DFT results

[HSE06] monoclinic Cs2GaScO4 in P2/m: mean atomic volume = 15.3 A^3/atom
[HSE06] La3Y3InGa2Ge3 in C2, -1.5% biaxial strain in the (001) plane: theoretical bandgap = 0.00 eV
[HSE06+D3(BJ)] rhombohedral ZrS2 (zirconium disulfide) in R-3m, (0001) biaxial strain, ε_∥ = +3%, ε_⊥ = 0: theoretical bandgap = 1.77 eV [experiment: ZrS2 (P-3m1): band gap 1.68 eV (n-type)]
[SG4] tetragonal NaCuC2 in P4/mmm: formation energy from the elements = 0.47 eV per atom
[HSE06] AgSn in P21/m: formation energy from the elements = 0.07 eV per atom
[rMS-RPBEl] monoclinic Ga3SbS3 in Cm (remark: doubtful: it includes the strain energy of another functional's geometry): formation energy from the elements = -0.41 eV per atom
[DD-RSH-CAM] hexagonal MoN2 (molybdenum dinitride) in P63/mmc, under uniaxial strain of +2.4% in the [11-20] direction: theoretical bandgap = 1.30 eV
[PBEsol] cubic GaNbF6 in Fm-3m: bulk modulus = 19 GPa
[r2SCAN] orthorhombic La2NiSi3 in Pmm2, lattice parameters set to Sr2NiSi3 values: average nearest-neighbour interatomic distance = 2.615 Å, mean bond length between the La site and its 12 nearest neighbours = 3.317 Å
[PET-OMAD-S (machine-learned potential)] double perovskite Ba2ScSbO6: bulk modulus = 144 GPa
[PET-MAD-S 1.6 (machine-learned potential)] hexagonal Zr4C2AsSe in P-6m2: bulk modulus = 147 GPa
[WC] orthorhombic BaCu4Sb2 in Cmmm: D(E) averaged from about 0.2 eV below to about 0.2 eV above E_F = 0.388 states/eV per atom
[PBEsol] hexagonal BaAuSn in P-6m2: mean atomic volume = 29.4 A^3/atom
[MS2] tetragonal WZnAl2 in I-4m2, P = 10 GPa: D(E) averaged from about 0.2 eV below to about 0.2 eV above E_F = 0.126 states/eV per atom
[LAK] monoclinic In4SSeTe4 in Pm, lattice parameters set to Sb4SSeTe4 values: theoretical minimum direct band gap = 0.457 eV
[HSEsol] Ti2CuGe in P4/mmm, +0.5% biaxial strain in the (001) plane: D(E) averaged from about 0.2 eV below to about 0.2 eV above E_F = 0.680 states/eV per atom, mean carrier speed at the Fermi energy = 3.397 10⁵ m/s, strain energy = 0.431 meV atom⁻¹, mean in-plane stress (negative in compression) = 0.882 GPa
[MACE-MPA-0+D3(BJ) (machine-learned potential)] trigonal In2Ga2S3Te in P3m1: frequency of the lowest Γ-point optical mode (negative values denote imaginary frequencies) = 26.55 cm⁻¹
[r2SCAN] 21R-silicon carbide, under uniaxial strain of +3.6% in the [1-100] direction: theoretical bandgap = 1.94 eV [experiment: unstrained SiC (21R, R3m): band gap 2.86 eV (4.2 K, indirect, exciton gap (exciton binding energy not added))]
[LDA] monoclinic La3YNi4 in Cm (remark: doubtful: it includes the strain energy of another functional's geometry): enthalpy of mixing ΔH_mix from the Cmcm end members LaNi and YNi = 8.867 meV atom⁻¹
[PBEsol] orthorhombic MoCo2 in Immm: frequency of the lowest Γ-point optical mode (negative values denote imaginary frequencies) = 150.1 cm⁻¹
[r2SCAN] BaSr3Co2Pd2N2 in Fmmm, +0.5% biaxial strain in the (010) plane: mean atomic volume = 21.0 A^3/atom
[HSE06+D3(BJ)] orthorhombic N (nitrogen) in Immm, P = 3 GPa: theoretical minimum direct band gap = 9.101 eV [experiment: N2 (Pa-3): optical gap 8.5 eV (film, 6 K, VUV absorption)]
[DD-r2SCANH] cinnabar (HgS) in P3221, -4.5% biaxial strain in the (10-10) plane, other dimensions held: theoretical bandgap = 1.81 eV [experiment: unstrained HgS (P3121): band gap 2.0 eV (red form)]
[rSCAN] Hf2NbSn in P4/mmm: D(E) averaged from about 0.2 eV below to about 0.2 eV above E_F = 0.624 states/eV per atom, mean carrier speed at the Fermi energy = 4.192 10⁵ m/s